MnHfAs2 (P-3m1), neutral Mn vacancy, 32-atom cell, from the pure elements / PBEsol / ΔE_f 0.46 eV
Au5Zn4Al (P4/mmm), (110) surface, 6.7 Å film / HSE06 (remark: doubtful) / density of states within about 0.2 eV of the Fermi energy 0.261 states/eV per atom
In2Ga2STe5(010) (Cm), film thickness 6.2 Å / optPBE-vdW (remark: doubtful: the cells may differ in a second way, such as a distortion that only some of them made, so their differences needn't come from the stated change) / ionization potential 5.41 eV
SrAu3Ag2 (P6/mmm), neutral Sr vacancy, 36-atom cell, from the pure elements / MACE-MPA-0 (machine-learned potential) / ΔE_f 2.54 eV
Mg2NiSi(11-20) (P63/mmc), film thickness 8.2 Å / PBEsol / electron work function 4.09 eV
TiNbRu2 (P4/mmm) / OFR2 (remark: doubtful: it includes the strain energy of another functional's geometry) / formation enthalpy -0.49 eV atom⁻¹
ZrS2 (zirconium disulfide) (Fd-3m) / PBEsol / formation enthalpy -1.59 eV atom⁻¹; vs experiment: ZrS2 (P-3m1): formation enthalpy = -573 kJ/mol (powder, assessed value from the OECD NEA thermochemical review)
Ca2WO5 (C2), (001) surface, 5.4 Å film / BEEF-vdW / ionization potential 5.44 eV
WMo(010) (Amm2), film thickness 4.4 Å / r²SCAN+SOC / surface energy per unit area 3.14 J m-2
Cu3AlS4 (I-42m) / TM / density of states within about 0.4 eV of the Fermi energy 0.630 states/eV per atom
La5Ag2Sb (I4/mcm), neutral vacancy on the La sublattice (12-fold site), 32 atoms per supercell / r²SCAN+SOC / density of states within about 0.4 eV of the Fermi energy 1.157 states/eV per atom
Ta2Nb4CN5 (P-6m2), neutral C vacancy, 48-atom cell / r2SCAN / density of states within about 0.4 eV of the Fermi energy 0.225 states/eV per atom
CuBSSe(010) (Cc), film thickness 3.6 Å / HSE06 / theoretical band gap 2.80 eV
Cd2P3I(010) (C2/c), film thickness 9.3 Å / PET-OMat-S+D3(BJ) (machine-learned potential) / surface energy per unit area 0.88 J m-2
Ti2SiAsTe2 (P-4m2), isolated sheet, 1L / rVV10 / energy of cleavage 0.48 J m-2
NdH2O2Cl (P21/m) / PBEsol+U / highest spin magnetic moment among all atomic sites 2.886 Bohr magnetons
Ru2Ir3Zn(101) (P4/mmm), film thickness 13.1 Å / vdW-DF3-opt1 / density of states within about 0.2 eV of the Fermi energy 0.947 states/eV per atom
La2TaN3O(100) (Immm), film thickness 5.9 Å / HSE06 / theoretical band gap 1.36 eV
SmZn2Al2 (I4/mmm) / PBEsol (remark: not the ground state) / density of states within about 0.2 eV of the Fermi energy 2.381 states/eV per atom / spin polarization around the Fermi energy 85.20 % / highest spin magnetic moment among all atomic sites 5.573 Bohr magnetons
Pb4CdS5 (I4) / PET-OMat-S (machine-learned potential) / bulk modulus 46 GPa
Ga2AlP2As (Fmmm) / r2SCAN / atomic volume 17.2 Å³ per atom
YMnCo4 (F-43m), neutral Y on the Mn site, 24-atom simulation cell, with respect to the elemental phases / r2SCAN / ΔE_f 0.17 eV
NaBC (P63/mmc), substitutional Si impurity at the B site, sublattice concentration 1/18 / rev-vdW-DF2 (remark: doubtful: it includes the strain energy of another functional's geometry) / substitutional energy 1.85 eV
CaPd2P2 (P2/m) / PBEsol / density of states within about 0.4 eV of the Fermi energy 0.375 states/eV per atom
TaNb3Au8 (Immm) / PET-OMat-S (machine-learned potential) / shear sound speed (polycrystalline) 2.016 km s⁻¹ / elastic-constant Debye temperature T_D 259.7 K
hexagonal Fe3Ge(10-11), film thickness 12.0 Å / WC (remark: doubtful: it includes the strain energy of another functional's geometry) / surface energy per unit area 2.71 J m-2
Hf8AgAu7In8 (P-4m2), far configuration / MS-B86bl (remark: doubtful: it includes the strain energy of another functional's geometry) / energy change ΔE on forming the pair from isolated defects -0.002 eV
Mn6Fe2Co (Immm) / MEAM (force field) / atomic volume 12.0 Å³ per atom
MgTe (magnesium telluride) (R-3m), neutral interstitial F, 28 atoms per supercell / r²SCAN+rVV10 (remark: doubtful: the moment doesn't fit the electron count, so bands are partly filled on this k-mesh) / total spin magnetic moment of the cell 0.750 Bohr magnetons / highest spin magnetic moment among all atomic sites 0.080 Bohr magnetons
Cr2WPt (Ama2) / SevenNet-0 (machine-learned potential) / bulk modulus 256 GPa
chalcopyrite CuInS2 (I-42d), Tl substituting for In, 6.25% Tl / HISS / theoretical largest gap near E_F 1.821 eV / theoretical HOMO-LUMO energy gap ΔE_HL 1.821 eV; vs experiment: undoped CuInS2 (chalcopyrite, I-42d): band gap = 1.53 eV (300 K)
CoSb2O3Br2 (P-1) / HISS (remark: not the ground state) / m_e* 0.59 mₑ